Simulation summary

PBEsol run on nickel (Ni) (Fm-3m) finished: C12 = 183.1 GPa, C44 = 145.8 GPa, maximum atom-resolved spin moment = 0.644 Bohr magnetons; vs measured: C12 = 147.3 GPa (cubic, single crystal, 298 K), C44 = 124.2 GPa (single crystal, 298 K), ordered moment = 0.6 μB (fcc, for Ni, 0 K, neutron diffraction)
PBE run on fcc cobalt finished: C12 = 165.4 GPa, C44 = 139.9 GPa, maximum atom-resolved spin moment = 1.677 Bohr magnetons; vs measured: C12 = 160 GPa (298 K), C44 = 92 GPa (298 K); Co (cubic close-packed (fcc), nanocrystalline, Fm-3m): ordered moment = 1.8 μB (film, 21.6 nm, for Co, 300 K, SQUID magnetometry)